Q: What does vdW-DF2 give for V2O5 [P21/c]?
A: The theoretical widest gap near the Fermi level is 1.969 eV and the theoretical gap between filled and empty levels is 1.969 eV.
Experiment gives V2O5 (orthorhombic Pmmn) an optical gap of 2.11 eV (powder, 300 K, UV-vis diffuse reflectance).

Task: estimate the GAM result for the (110) Ni₃Co₂Fe₃ surface [P4mm, #99] (thickness t = 3.4 Å) (remark: doubtful: it includes the strain energy of another functional's geometry).
Answer: surface energy 2.3 J/m²